First-principles data

| Crystal | Symmetry | System | Theory | Calculated bandgap [eV] | measured |
|---|---|---|---|---|---|
| Al4PSb3 | Pmm2 | - | HSE06@PBE | 1.19 | - |
| ZrSnSi8C10 | R3m | - | DFT (PBEsol) | 0.00 | - |
| ordered Sn0.5Ge0.25Si0.25 | P-4m2 | - | r2SCAN+rVV10 | 0.29 | - |
| NbMo3N4 | P-6m2 | +0.5% biaxial strain in the (0001) plane | DFT (PBE) | 0.00 | - |
| Cu5AgPt2 | Cmmm | - | DFT (LDA) | 0.00 | - |
| brownmillerite In2Ba2O5 | - | - | HSE06@PBE | 2.25 | optical gap = 2.94 eV (at an unstated temperature, by diffuse reflectance spectroscopy, on a polycrystal) |
| SnPbCd2Zn4Te8 | Pm | - | DFT (PBE) | 0.89 | - |
| La2Se2HI | Pmm2 | - | GW (G0W0 from PBE) | 0.70 | - |